DFT results

Q: What does r²SCAN+D3(BJ) give for HSbSi (P3m1, #156)?
A: The reciprocal of the direction-averaged inverse hole effective mass is 0.217 m₀.

Q: What does r²SCAN+SOC give for SrPtCu (P-6m2)?
A: The mean density of states in a window of roughly ±0.2 eV centred on E_F is 0.373 states/eV per atom and the average Fermi velocity is 6.673 10⁵ m/s.

Q: What does LAK give for AlBN₂ (Pmn2₁, #31) (at 16 GPa)?
A: The calculated minimum direct band gap is 5.715 eV.

Q: What does r2SCAN meta-GGA give for YZn2Ga2 (I4/mmm) (at 3 GPa)?
A: The ΔV/V is -3.214 %.

Task: estimate the DFT-LDA result for PtSe₆Sn₂ (P3̄1m, #162) (+0.75% biaxial strain in the (0001) plane).
Answer: calculated minimum direct band gap 0.332 eV

Q: What does r2SCAN meta-GGA give for AuC₂Cs (P4₂/mmc, #131) (remark: without LO-TO splitting)?
A: The highest optical phonon frequency at Γ is 2030 1/cm.
In the lab, AuC2Cs (P4/mmm) shows a highest zone-centre phonon of 1993 cm⁻¹ (powder, Raman).

Q: What does DFT (PBEsol) give for CsMg₂NaP₂ (P4mm, #99) (remark: doubtful)?
A: The mean high-frequency relative permittivity is 6.751 and the polarization-averaged long-wavelength refractive index is 2.598.

Q: What does MACE-MPA-0 (machine-learned potential) give for RbSTl (R3m, #160)?
A: The V/N is 36.1 Å³/atom.

Task: estimate the DFT (PBEsol) result for Cu₄Ti₃ (I4/mmm, #139) (-2% biaxial strain in the (001) plane) (remark: without LO-TO splitting).
Answer: highest optical phonon frequency at Γ 326 1/cm

Q: What does MACE-MPA-0 (machine-learned potential) give for Ti3Ir2NiGa3 (P-62m)?
A: The V/N is 14.7 Å³/atom.

Task: estimate the PET-OMat-S (machine-learned potential) result for MgSSe₂Zn₂ (P3m1, #156) (remark: without LO-TO splitting).
Answer: highest optical phonon frequency at Γ 286 1/cm

Q: What does r2SCAN meta-GGA give for LaNPt (P4₂/mmc, #131)?
A: The V/N is 18.4 Å³/atom.

Q: What does DFT (PBEsol) give for GeIn₄S₂SiTe₄ (Amm2, #38) (at 1.5 GPa)?
A: The mean density of states in a window of roughly ±0.4 eV centred on E_F is 0.391 states/eV per atom.

Task: estimate the PET-MAD-S 1.6 (machine-learned potential) result for FeHfInIr (F4̄3m, #216) (-1.2% biaxial strain in the (110) plane).
Answer: energy relative to the unstrained structure 5.601 meV per atom and avg. in-plane stress (+ = tension) -4.800 GPa

Task: estimate the DFT-LDA result for ZrPb2S5Se (P3m1).
Answer: E_f -0.60 eV per atom

Task: estimate the PET-MAD-S 1.6 (machine-learned potential) result for tetragonal CsN₃.
Answer: E_f -0.25 eV per atom
As measured, CsN3 (I4/mcm) has a formation enthalpy of -9.92 kJ/mol.